DFT results

formula & symmetry & system & method & remark & result & measured \\
\hline
Hf2TeSe & Pmc21 & - & MS-PBEl & - & density of states within about 0.4 eV of the Fermi level 0.348 states/eV per atom & - \\
orthorhombic CrMnP₂ & #31 & - & r²SCAN & - & density of states within about 0.4 eV of the Fermi level 0.352 states/eV per atom; spin polarisation near the Fermi level -37.57 %; largest spin moment on one atom 2.186 μB & - \\
C15 NbCo₂ & #227 & - & LDA & - & density of states within about 0.4 eV of the Fermi level 1.467 states/eV per atom & - \\
orthorhombic Ta₂Nb₂Mn₃Fe & #25 & 4 + 4 superlattice & r²SCAN & - & density of states within about 0.4 eV of the Fermi level 0.482 states/eV per atom; spin polarisation near the Fermi level 33.98 % & - \\
MnMoIr6 & P-6m2 & 1 + 1 superlattice & LDA & - & density of states within about 0.4 eV of the Fermi level 0.828 states/eV per atom; spin polarisation near the Fermi level 35.72 %; largest spin moment on one atom 2.531 μB & - \\
monoclinic In₂AlGaN₂As₂ & #6 & 1 + 1 superlattice & GGA-PBEsol & - & density of states within about 0.4 eV of the Fermi level 0.105 states/eV per atom & - \\
Ti4NiPt & P4/nmm & 2 + 2 superlattice & r²SCAN & - & density of states within about 0.4 eV of the Fermi level 0.738 states/eV per atom & - \\
orthorhombic Ti₂ZnO & #63 & - & LDA & - & density of states within about 0.4 eV of the Fermi level 0.699 states/eV per atom & - \\
orthorhombic ZrNbCN & #51 & - & HSE & - & density of states within about 0.4 eV of the Fermi level 0.206 states/eV per atom & - \\
hexagonal CrMoP₂ & #187 & 4 + 4 superlattice & r2SCAN+rVV10 & - & density of states within about 0.4 eV of the Fermi level 0.491 states/eV per atom & - \\
tetragonal LaAuCuSn₂ & #129 & - & GGA-PBEsol & doubtful & density of states within about 0.4 eV of the Fermi level 0.362 states/eV per atom & - \\
monoclinic ScTi₂Co & #11 & - & r²SCAN & - & density of states within about 0.4 eV of the Fermi level 1.200 states/eV per atom & - \\
tetragonal TaNbMo₆ & #123 & 1 + 1 superlattice & LDA & - & density of states within about 0.4 eV of the Fermi level 0.530 states/eV per atom & - \\
trigonal NiIr₂Si₂ & #164 & - & HSE & - & density of states within about 0.4 eV of the Fermi level 0.379 states/eV per atom & - \\
tetragonal MnCo₃ & #123 & - & GGA-PBEsol & doubtful & density of states within about 0.4 eV of the Fermi level 1.254 states/eV per atom & - \\
monoclinic FeRuN₄ & #10 & 1 + 1 superlattice & mBEEF & - & density of states within about 0.4 eV of the Fermi level 0.473 states/eV per atom & - \\
rhombohedral Sc₄SbAsS₂ & #166 & 1 + 1 superlattice & LDA & - & density of states within about 0.4 eV of the Fermi level 0.446 states/eV per atom & - \\
tetragonal TaTiIr₂Rh₂Zn₂ & #115 & 2 + 2 superlattice & OFR2 & doubtful: the average over energy may be far from the value at the Fermi level itself, and can even change the other way & density of states within about 0.4 eV of the Fermi level 0.321 states/eV per atom & - \\
hcp Ni & P63/mmc & - & LDA & - & density of states within about 0.4 eV of the Fermi level 1.648 states/eV per atom; spin polarisation near the Fermi level -64.78 %; largest spin moment on one atom 0.638 μB & Ni (Fm-3m): ordered moment = 0.6 μB (for Ni, reduced to saturation at 0 K) \\
rhombohedral Er₂BiSe & #166 & - & GGA-PBEsol & doubtful & density of states within about 0.4 eV of the Fermi level 2.969 states/eV per atom & - \\
cubic MoWCr₄ & #216 & 1 + 1 superlattice & LDA & - & density of states within about 0.4 eV of the Fermi level 1.357 states/eV per atom & - \\
tetragonal Y₄Zn₂MgAl & #123 & 2 + 2 superlattice & GGA-PBEsol & - & density of states within about 0.4 eV of the Fermi level 0.790 states/eV per atom & - \\
orthorhombic Zr₄MnFeZn₂ & #51 & 2 + 2 superlattice & GGA-PBEsol & - & density of states within about 0.4 eV of the Fermi level 0.754 states/eV per atom & - \\
tetragonal TaMnNi₂ & #139 & - & MS-B86bl & - & density of states within about 0.4 eV of the Fermi level 0.635 states/eV per atom; spin polarisation near the Fermi level -37.19 %; largest spin moment on one atom 2.515 μB & - \\